Simulation summary

formula	symmetry	theory	bulk modulus [GPa]	measured
NaBiO2	C2/c	r²SCAN	48	-
Zr4Os2N	Fd-3m	r²SCAN	204	-
CrTi2Te4	C2/m	r²SCAN	52	-
NiCoO3	R-3	r²SCAN	241	-
cementite-type Co3C	-	r²SCAN	250	bulk modulus 237 GPa (synchrotron XRD in a diamond anvil cell)
Cu2CdSiTeSe3	Cm	r²SCAN+rVV10	66	-
MoCoSi	Pnma	r²SCAN	250	-
ZrMo2B2	P4/mbm	r²SCAN	240	-
Y3Ag3Al8	Immm	r²SCAN	89	-
Ag2CdSiTe4	I-42m	r²SCAN	45	-
LuBi3O6	R-3	r²SCAN	60	-
SrCd2O3	Immm	r²SCAN	107	-
Ba2Si	Pnma	r²SCAN	24	-
Co2Pd	Pnma	r²SCAN	194	-
Ag2CdZn3In2S8	P1	r²SCAN	65	-
PrPd2Ga3	P6/mmm	r²SCAN	117	-